A15 V3Pt (Pm-3n) by PBEsol (remark: doubtful) => electron-phonon coupling constant λ 1.195, electronic MFP λ$_{e}$ (T = 300 K) 0.942 nm
rock-salt ZrN (Fm-3m), at 2.5 GPa by PBEsol => electron-phonon coupling constant λ 0.677, electronic MFP λ$_{e}$ (T = 300 K) 6.308 nm; vs experiment: ZrN (Fm-3m) at ambient pressure: electron–phonon coupling constant = 0.6266 (by McMillan's formula)
Al (Fm-3m) by PBEsol => electron-phonon coupling constant λ 0.407, electronic MFP λ$_{e}$ (T = 300 K) 23.05 nm; vs experiment: electron–phonon coupling constant = 0.38 (by McMillan's formula)
HfC (Fm-3m), on the lattice of NbC by r2SCAN => electron-phonon coupling constant λ 0.150, electronic MFP λ$_{e}$ (T = 300 K) 35.95 nm